DFT results

Cu2Ta4O11 (space group C2/c) / r²SCAN / volume per atom: 12.3 A^3/atom
Mg2NbO2F3 (space group Pmn21) / HSE / calculated Eg^dir: 2.38 eV
trirutile ZnTa2O6 / r2SCANh / total magnetic moment per atom: 0.00 μB/atom
TlCuO (space group P4/nmm) / r2SCAN+U / formation energy per atom: -0.62 eV per atom
Be2PoTe (space group P3m1) / r2SCAN+rVV10 / modulus of rigidity: 38 GPa / modulus of elasticity: 94 GPa
TlBaGaTe5 (space group I4/mcm) / r2SCAN+rVV10 / volume per atom: 33.4 A^3/atom
BaCa(O2)2 (space group P-1) / PBE0, of the electrons alone, at long wavelengths / double refraction: 0.099 / refractive index: 1.754
AgBS2 (space group R3c) / r2SCAN+rVV10 / total magnetic moment per atom: 0.00 μB/atom
Pt8Ir2Te3Se17 (space group Pm) / r²SCAN / volume per atom: 23.6 A^3/atom
La3Cu2O4Se2 (space group I4/mmm) / r²SCAN / calculated electronic band gap: 0.00 eV
GaBi (space group P4/nmm) / r2SCAN+rVV10 / total magnetic moment per atom: 0.00 μB/atom
CuAsTeSe (space group Pnma), temperature: 600, bands: hse06, carriers: electrons, doping: 19 / phonons at Γ and the response to a field (r2SCAN+rVV10) / static dielectric constant used in AMSET: 21.8 / polar phonon effective energy ħω_eff: 17 meV
LaMoO3 (space group R-3) / r2SCAN+U / maximum on-site magnetic moment: 1.77 μ_B / volume magnetization μ0M: 0.00 T / energetic preference for ferromagnetism over the lowest-lying alternative ordering: -6 meV per magnetic atom
B2P2O7F2 (space group P3) / r²SCAN / volume per atom: 10.8 A^3/atom
Pt2InAs (space group P-6m2), (11-20) surface / r2SCAN+rVV10 / E_surf: 1.23 J/m2
ZnGa2GeN4 (space group Pmn21), temperature: 500 / r²SCAN / c-axis lattice thermal conductivity at 500 K from the Boltzmann transport equation with r2SCAN: 48.98 W/m·K
NaPO3 (space group P21/c) / r²SCAN / incompressibility: 36 GPa
CoAsTe (space group P21/c) / r2SCAN+rVV10 / volume per atom: 18.2 A^3/atom
CsVN2 (space group Cmce) / r²SCAN / LTC in the direction of easiest heat flow at 300 K from the phonon Boltzmann equation at the r2SCAN level: 6.73 W/m·K
RhVO4 (space group I41md) / Meep, on r2SCAN with the gap of HSE06 / wire-grid PER at 248 nm: 39.2 dB / 248 nm transmittance as a wire-grid polarizer: 43 %
Ti2RuO6 (space group P42/mnm) / r2SCAN+U / incompressibility: 243 GPa
Cu3WSbTe3 (space group R3m), temperature: 900, bands: hse06, carriers: electrons, doping: 19 / AMSET without the carriers' screening of phonons (r2SCAN's bands fitted to HSE06's, with spin-orbit coupling) / μe (AMSET, 900 K): 13 cm²/(V s) / second-best-axis μn at 900 K computed with AMSET: 13 cm²/(V s) / ratio of POP to total scattering rate for electrons in the pristine crystal at T = 900 K: 74 % / polar optical phonon scattering rate of electrons in the pure crystal at 900 K: 54.6 per ps / μe (n = 10¹⁹ cm⁻³, 900 K, AMSET): 10 cm²/(V s) / σ (AMSET, ne = 10¹⁹ cm⁻³, T = 900 K): 18 S/cm
NaVW2S6 (space group P63/mcm), temperature: 300 / Boltzmann equation in PET-MAD, on a structure that the potential relaxed and DFT didn't / relative weight of the Wigner coherence term in κ_lat at 300 K (BTE with an ML interatomic potential): 1.07 % / τ_4ph⁻¹/τ_tot⁻¹ for heat-carrying phonons at T = 300 K (machine-learned potential, Boltzmann equation): 5.2 % / MLIP-BTE mean free path Λ50 at 50% thermal conductivity accumulation at 300 K: 50.6 nm / κL along a at 300 K (MLIP, BTE): 12.63 W/m·K / b-axis lattice thermal conductivity at 300 K (machine-learned interatomic potential, phonon BTE): 12.63 W/m·K / c-axis lattice thermal conductivity at 300 K from the Boltzmann transport equation with a machine-learned potential: 0.63 W/m·K
GeSe (space group R-3m) / HSE / calculated Eg^dir: 0.24 eV [observed: GeSe (Pnma): smallest direct gap 1.15 eV (single crystal, room-temperature absorption)]
Ba(IO3)2·H2O (space group P-1) / r2SCAN+rVV10 / formation energy per atom: -1.17 eV per atom [observed: Ba(IO3)2(H2O) (monoclinic, C2/c): formation enthalpy -1337 kJ/mol, or -1.155 eV/atom (298 K)]
Sc2(CN2)3 (space group R-3c) / r2SCAN+rVV10 / formation energy per atom: -0.89 eV per atom
Na3MgP (space group P-3m1) / r²SCAN / formation energy per atom: -0.38 eV per atom
Li4Ag3Se (space group Cmcm), (021) surface / r²SCAN / E_surf: 0.62 J/m2
MgAl2SnP4 (space group I-4), temperature: 300, grain: 20 / r²SCAN / c-axis lattice thermal conductivity at 300 K from the Boltzmann transport equation with r2SCAN: 22.36 W/m·K
Cs2YbCdF6 (space group Fm-3m) / r²SCAN / formation energy per atom: -3.18 eV per atom
Fe3Cu3Zn2 (space group P4/mmm), double counting: fixed, bands: r2scan, kelvin: 600 / r2SCAN+DMFT at 600 K with a fixed double counting, paramagnetic, with an assumed rate for phonons / DMFT resistivity in the paramagnetic state at 600 K: 75 μΩ-cm / DMFT thermopower in the paramagnetic state at 600 K: -7 μV/K
Mg4P6N12Te (space group I-43m) / r²SCAN / volume per atom: 12.9 A^3/atom